## triclinic NO2 (nitrogen dioxide) (space group P1), no spin
r2SCAN+rVV10 results
mean atomic volume: 12.7 Å3/atom
lab value: NO2 (P21/c): volume 13.54 Å³/atom (228 K, diffraction)

## rhombohedral NaLuTe2 (space group R-3m)
HSE06 results
computed Eg: 1.89 eV